Computed values

r2SCAN meta-GGA run on ordered ZnS0.2Te0.8 [R3m] finished: cell length a = 4.232 Å, unit cell dimension c = 51.66 Å
DFT (PBEsol) run on SnSiO4 [I-4] finished: cell length a = 5.258 Å, unit cell dimension c = 7.737 Å
DFT (PBEsol) run on Ti2AuCuSi4 [P-4m2], Hf substituting for Ti, 1 in 8 finished: cell length a = 3.635 Å, unit cell dimension c = 8.691 Å, avg. dopant–NN distance (12 neighbors) = 2.807 Å, relative change in mean atomic volume = 1.275 %
DFT (PBEsol) run on Ag2SnTe3 [Imm2] finished: cell length a = 4.556 Å, b lattice parameter = 13.42 Å, unit cell dimension c = 6.317 Å, ρ_calc = 6.166 g/cm^3, mean NN distance = 2.728 Å, shortest interatomic distance = 2.714 Å
DFT (PBE) run on Mg2InSn [Cmmm], lead at the magnesium position (PbMg), 25% Pb doping finished: cell length a = 6.714 Å, b lattice parameter = 9.118 Å, unit cell dimension c = 3.363 Å, avg. dopant–NN distance (12 neighbors) = 3.315 Å, relative change in mean atomic volume = 7.596 %
DFT (PBE) run on HfZr2CN2 [P3m1], titanium at the hafnium position (TiHf), 1 out of 4 finished: cell length a = 3.253 Å, unit cell dimension c = 7.952 Å, avg. dopant–NN distance (6 neighbors) = 2.266 Å, relative change in mean atomic volume = -1.273 %
DFT (PBEsol) run on TeSe [C2], bromine at the tellurium position (BrTe) (site 2 of 2), 8.33% Br doping finished: cell length a = 13.23 Å, b lattice parameter = 4.169 Å, unit cell dimension c = 7.172 Å, avg. dopant–NN distance (2 neighbors) = 2.877 Å, relative change in mean atomic volume = -0.632 %
DFT-LDA run on ordered Si0.5Ge0.25Sn0.25 [Pmm2], +2% biaxial strain in the (001) plane, {001} in the parent tetragonal cell finished: cell length a = 4.104 Å, b lattice parameter = 4.130 Å, unit cell dimension c = 5.647 Å
DFT (PBEsol) run on cassiterite (tin(IV) oxide), chlorine at the oxygen position (ClO), 1 out of 16 finished: cell length a = 4.879 Å, unit cell dimension c = 3.274 Å, avg. dopant–NN distance (3 neighbors) = 2.471 Å, relative change in mean atomic volume = 6.557 %
DFT (PBEsol) run on Ru, (111) film, about 11 Å thick finished: cell length a = 2.664 Å, mean NN distance = 2.600 Å, vertical distance between the top and bottom atoms = 8.552 Å
DFT (PBE) run on Ti2C (dititanium carbide) [C2/m], oxygen at the carbon position (OC), 1 out of 12 finished: cell length a = 5.329 Å, b lattice parameter = 3.078 Å, unit cell dimension c = 5.132 Å, avg. dopant–NN distance (6 neighbors) = 2.120 Å, relative change in mean atomic volume = -0.579 %
r2SCAN meta-GGA run on CsBiMo2O8 (cesium bismuth double molybdate) [P-3m1] finished: cell length a = 6.077 Å, unit cell dimension c = 8.267 Å, ρ_calc = 4.157 g/cm^3, mean NN distance = 1.931 Å, average distance from Mo to its 4 nearest neighbors = 1.771 Å
DFT (PBEsol) run on ordered W0.5Mo0.5O2, niobium at the molybdenum position (NbMo) in a sheet, 1 out of 6 finished: cell length a = 2.818 Å, b lattice parameter = 4.882 Å, vertical distance between the top and bottom atoms = 2.433 Å, avg. dopant–NN distance (6 neighbors) = 2.069 Å, change in the in-plane area per atom = 1.100 %
rev-vdW-DF2 run on GeBi2Te4 [R-3m] finished: cell length a = 4.359 Å, unit cell dimension c = 41.44 Å, ρ_calc = 7.314 g/cm^3, mean NN distance = 3.047 Å, average interlayer spacing = 13.81 Å; vs observed: a = 4.324, c = 41.38 Å (hexagonal), density = 7.512 g/cm³ (trigonal, calculated from X-ray cell)
DFT (PBEsol) run on TiSiC2 [P3m1] finished: cell length a = 3.194 Å, unit cell dimension c = 21.04 Å
DFT (PBEsol) run on CrB (chromium monoboride) [Cmcm] finished: cell length a = 2.894 Å, b lattice parameter = 7.774 Å, unit cell dimension c = 2.895 Å; vs observed: a = 2.967, b = 7.868, c = 2.931 Å (Guinier-Hägg X-ray diffraction, on the paper's own axes)